First-principles data

PBE run on hexagonal Cr₆AlSiC₄ [P6̄m2, No. 187] (remark: doubtful) finished: volume = 10 A^3/atom
PBEsol run on trigonal Pb₅C₃Ge₂ [P3m1, No. 156] finished: volume = 23 A^3/atom
PET-OMAD-S (machine-learned potential) run on hexagonal Cr₄ZnSiC₂ [P6̄m2, No. 187], -1.6% biaxial strain parallel to (0001) finished: volume = 10 A^3/atom
PET-OMat-S (machine-learned potential) run on tetragonal Fe₄Co₅Ni [P4/mmm, No. 123], -1.5% [100] uniaxial strain finished: volume = 11 A^3/atom
LDA run on orthorhombic ordered Zr₁.₅Ti₀.₅N [Imma, No. 74], ordered Imm2 structure finished: volume = 15 A^3/atom
SevenNet-0 (machine-learned potential) run on monoclinic Cs₂PNO₆ [Pm, No. 6] finished: volume = 23 A^3/atom
PBEsol run on orthorhombic Ba₂LaCu₂TlO₇ [Pmm2, No. 25], +1% [001] uniaxial strain finished: volume = 15 A^3/atom
MACE-MPA-0 (machine-learned potential) run on orthorhombic YSc₄InN₆ [Amm2, No. 38], +1.2% biaxial strain parallel to (001) finished: volume = 14 A^3/atom
PW91 run on tetragonal ordered InP₀.₅As₀.₅ [P4̄m2, No. 115] finished: volume = 28 A^3/atom
PET-OMat-S (machine-learned potential) run on orthorhombic zinc monoantimonide, external pressure of 6 GPa finished: volume = 23 A^3/atom; vs experiment: ZnSb (Pbca) at ambient pressure: volume 24.41 Å³/atom (diffraction)
PBE run on LiCl [P63mc], at 3 GPa finished: volume = 19 A^3/atom; vs experiment: LiCl (Fm-3m) at ambient pressure: volume 17.00 Å³/atom (diffraction)
PBEsol run on ZrTi3O8 [P2/m], -1% biaxial strain in the (010) plane finished: volume = 11 A^3/atom
PBEsol run on Ca2NbSnO6 [I4/m], at 7.5 GPa finished: volume = 12 A^3/atom
PBE run on trigonal La₃YO₆ [P3m1, No. 156] finished: volume = 16 A^3/atom
PBEsol run on Nb4AlC3 [P63/mmc], +1.5% uniaxial strain along [1-100] finished: volume = 13 A^3/atom
PBE+D3(BJ) run on hexagonal YAsSe₂Te₂ [P6̄m2, No. 187] finished: volume = 27 A^3/atom
rev-vdW-DF2 run on orthorhombic Al₃B₅As₈ [Pmm2, No. 25] finished: volume = 21 A^3/atom
PBEsol run on monoclinic CoPd₃Si₄ [Pm, No. 6], +2.4% biaxial strain parallel to (001) finished: volume = 14 A^3/atom
PBEsol run on tetragonal WNbCo₆ [P4/mmm, No. 123] finished: volume = 11 A^3/atom
MACE-MPA-0 (machine-learned potential) run on monoclinic Ga₂Al₂SnO₈ [C2/m, No. 12] finished: volume = 12 A^3/atom
LDA run on cubic indium nitride [F4̄3m, No. 216] finished: volume = 15 A^3/atom; vs experiment: InN (P63mc): volume 15.39 Å³/atom (diffraction)
PBEsol run on trigonal SbBP₂ [P3m1, No. 156] finished: volume = 17 A^3/atom
PET-OMAD-S (machine-learned potential) run on tetragonal potassium hexachlorostannate [P4/mnc, No. 128] finished: volume = 28 A^3/atom; vs experiment: volume 27.61 Å³/atom (diffraction)
PBEsol run on AlLaFe2O6 [R3] finished: volume = 11 A^3/atom